Calculated properties

When ordered Ge0.5Si0.5O2 in F222 is calculated with PBEsol (remark: doubtful), the direction-averaged hole mass mh (harmonic mean) is 2.508 m₀.

We ran PBE on LuYIr6C4 in P6/mmm and found that its volume is 13 Å³/atom.

When V_In (q = 0) in InAlO3 in R3c (40-atom supercell, elemental reference states) is calculated with PBEsol, the E_f is 8.2 eV.

We ran LDA on the (11-20) face of ScCu2InO4 in P-3m1 (8.1 Å thick layer) and found that its ionization potential is 4.6 eV.

When an isolated sheet of Hf2ZrSe6 in C2/m (1-layer-thick film) is calculated with vdW-DF-cx, the electron affinity is 5.2 eV.

When an isolated sheet of HSnPO3 in Cc (1-layer-thick film) is calculated with TPSS, the theoretical band-gap energy is 4.3 eV.

We ran revPBE on B2 AuZn in Pm-3m and found that its density of states N(E) averaged over approximately EF ± 0.4 eV is 0.233 states/eV per atom.

When B2 IrAl in Pm-3m is calculated with RPBE (remark: doubtful), the density of states N(E) averaged over approximately EF ± 0.4 eV is 0.256 states/eV per atom.

We ran PBE on Li2NbBiO6 in R-3 and found that its ε(0) is 45.

When As_S (site 1 of 3) in ordered MoS1.5Se0.5 in P3m1 (1 out of 12) is calculated with PBEsol (remark: doubtful: it includes the strain energy of another functional's geometry), the substitution energy is 1.9 eV.

We ran PBE on the (11-20) face of BaCuP in P63/mmc (6.1 Å thick layer) (remark: doubtful: it includes the strain energy of another functional's geometry) and found that its surface energy per unit area is 0.8 J m-2.

When the (001) face of RuPd2NiGe2 in P-4m2 (13.0 Å thick layer) is calculated with r2SCAN, the theoretical band-gap energy is 0.0 eV.

We ran rev-vdW-DF2 on a neutral W-on-Se antisite in 2H-WSe2 in P63/mmc (24-atom cell) and found that its average displacement of first-nearest-neighbor atoms away from the defect site is -0.113 Å and its maximum change in position of a host atom is 0.113 Å.

When zinc-blende TiC is calculated with HSE06, the theoretical band-gap energy is 1.1 eV.

We ran rev-vdW-DF2 on Ge2SbAlSe5 in P3m1 and found that its theoretical band-gap energy is 0.3 eV.

When a neutral As-on-P antisite (next to 3 Al and 1 Ga) in Ga2AlPAs2 in Pm (24-atom cell) is calculated with HSE06@PBE, the theoretical width of the largest electronic gap close to EF is 1.865 eV and the theoretical ε(lowest unoccupied) − ε(highest occupied) is 1.865 eV.

We ran HSE06@PBE on the (100) face of In2GaP3 in Imm2 (4.0 Å thick layer) and found that its theoretical band-gap energy is 2.4 eV.

We ran LDA on Mg_Na in NaAlSi in P4/nmm (doped with 6.25% magnesium) and found that its density of states N(E) averaged over approximately EF ± 0.4 eV is 0.180 states/eV per atom.

When In_Sn in ZrSnS3Se in P3m1 (1 out of 4) is calculated with LDA (remark: doubtful: it includes the strain energy of another functional's geometry), the substitution energy is 0.3 eV.

When V_N (q = 0) (site 2 of 5) in Ga6N5As in P3m1 (36-atom supercell, elemental reference states) is calculated with MACE-MPA-0 (machine-learned potential), the E_f is 1.9 eV.

When the (11-20) surface of Ga2AsSb in P3m1 (8.5 Å film) is calculated with PBE, the surface energy per unit area is 0.4 J m-2.

We ran rev-vdW-DF2 on PdSeO3 in P21/m and found that its unit-cell parameter a is 3.882 Å, its cell parameter along the b axis is 6.443 Å, its lattice parameter c is 6.057 Å, its ρ is 5.140 g cm⁻³, its average distance from each atom to its closest neighbor is 1.810 Å and its conventional unit cell angle β is 95.30 degrees. In the lab, PdSeO3 (P21/m) shows a = 3.888, b = 6.417, c = 6.105 Å (single crystal, 193 K, single-crystal X-ray diffraction, on the paper's own axes).

When a sheet of Sb2Se3 is calculated with PBEsol, the electron affinity is 4.4 eV.

We ran WC on Li3GdAg4 in Im-3m (remark: doubtful: it includes the strain energy of another functional's geometry) and found that its formation energy referenced to the Pm-3m phases of GdAg and LiAg is 120.6 meV atom⁻¹.

When the (10-10) face of ordered CuGa0.5Al0.5O2 in P-3m1 (7.6 Å thick layer) is calculated with MACE-MPA-0 (machine-learned potential), the surface energy per unit area is 0.8 J m-2.

When the (001) surface of rutile SnO2 in P42/mnm (8.0 Å film) is calculated with HSE06@PBE, the ionization potential is 7.8 eV. In experiments on SnO2 (P42/mnm), the ionisation energy is 7.9 eV (valence band maximum relative to vacuum).

We ran optB86b-vdW on V_Nb (q = 0) in TiNbCN in R3m (28-atom supercell, elemental reference states) (remark: doubtful: it includes the strain energy of another functional's geometry) and found that its E_f is 3.6 eV.

We ran r2SCAN on AlIn3P2AsSb in Pm and found that its volume is 27 Å³/atom.

When V_Co (q = 0) (next to 2 Co, 2 Pt and 6 Si) in Co2PtPdSi4 in Pm (32-atom supercell, elemental reference states) is calculated with MACE-MPA-0 (machine-learned potential), the E_f is 1.7 eV.

When In2AlBAs4 in Pmm2 is calculated with MACE-MPA-0 (machine-learned potential), the volume is 24 Å³/atom.

When the (100) face of ordered Zr0.5Ti0.5Si in Pmn21 (5.6 Å thick layer) is calculated with PET-OMat-S (machine-learned potential), the surface energy per unit area is 1.8 J m-2.

When Ta3Pb3SeS5 in P31m is calculated with PBE, the volume is 23 Å³/atom.